We ran PBEsol on IrPt3Si8 (Pm-3m) and found that its volume is 15.7 Å³ per atom.

We ran PET-OMat-S (machine-learned potential) on ZrTi5Zn2In4 (I4mm) and found that its volume is 18.5 Å³ per atom.

We ran r²SCAN+D3(BJ) on zinc telluride (P4_2/mnm) and found that its volume is 29.5 Å³ per atom. When ZnTe (F-43m) is measured, the volume is 28.22 Å³/atom (diffraction).

When GaAlP2 (P-4m2) (at 3 GPa) is calculated with PBEsol+D3(BJ), the volume is 19.5 Å³ per atom.

We ran r2SCAN on SnCd4Se2Te3 (R3m) and found that its volume is 26.7 Å³ per atom.

When InYAl (P63/mmc) is calculated with HSE06, the volume is 22.9 Å³ per atom.

We ran HSE06 on Li3O (P-31m) and found that its volume is 14.6 Å³ per atom.

When cadmium oxide (R3m) (-2% uniaxial strain along [0001]) is calculated with PET-OMat-S+D3(BJ) (machine-learned potential), the volume is 16.6 Å³ per atom. As measured, unstrained CdO (Fm-3m) has a volume of 12.95 Å³/atom (diffraction).

When 2H-silicon carbide (+0.8% uniaxial strain along [1-100]) is calculated with GFN1-xTB (tight binding), the volume is 11.4 Å³ per atom. When unstrained SiC (P63mc) is measured, the volume is 10.34 Å³/atom (diffraction).

We ran PBEsol on MgCu2GeTe4 (I-42m) and found that its volume is 27.9 Å³ per atom.

We ran r2SCAN on Ga2AlIn5N8 (P1) and found that its volume is 13.7 Å³ per atom.

When Sr2CdO3 (I4/mmm) is calculated with PBEsol, the volume is 15.5 Å³ per atom.

When Cs2SeF2Cl4 (I4/mmm) is calculated with LDA, the volume is 24.1 Å³ per atom.

We ran LDA on 4H-germanium and found that its volume is 22.3 Å³ per atom. When Ge (Fd-3m) is measured, the volume is 22.64 Å³/atom (298 K, diffraction).

We ran HSE03 on Au2CuSn (R3m) and found that its volume is 19.2 Å³ per atom.

We ran SevenNet-l3i5+D3(BJ) (machine-learned potential) on RbK3Zn2As2H2 (Pm) (-1.2% uniaxial strain along [001]) and found that its volume is 25.2 Å³ per atom.

We ran r2SCAN on orthorhombic vanadium pentoxide (Pmmn) (-3% biaxial strain in the (100) plane) and found that its volume is 12.2 Å³ per atom. When unstrained V2O5 (Pmmn) is measured, the volume is 12.80 Å³/atom (292 K, diffraction).

We ran optB86b-vdW on cubic Pt3Al (+1.6% biaxial strain in the (110) plane) and found that its volume is 15.1 Å³ per atom.

We ran r²SCAN+SOC on BaLaAg2Zn2 (P-3m1) and found that its volume is 26.3 Å³ per atom.

When AgTaNbMo3 (Cmm2) is calculated with PBEsol, the volume is 16.2 Å³ per atom.

We ran AM05 on Ag5BrI4 (I4/mmm) and found that its volume is 27.1 Å³ per atom.

When fct iron platinum is calculated with r2SCAN, the volume is 14.0 Å³ per atom. Experiment gives it a volume of 13.70 Å³/atom (diffraction).

We ran LDA on HgCdC4N4S4 (I-4) (+3% uniaxial strain along [100]) and found that its volume is 18.0 Å³ per atom.

We ran PBEsol on BeHg2ZnTe4 (Pmm2) and found that its volume is 29.3 Å³ per atom.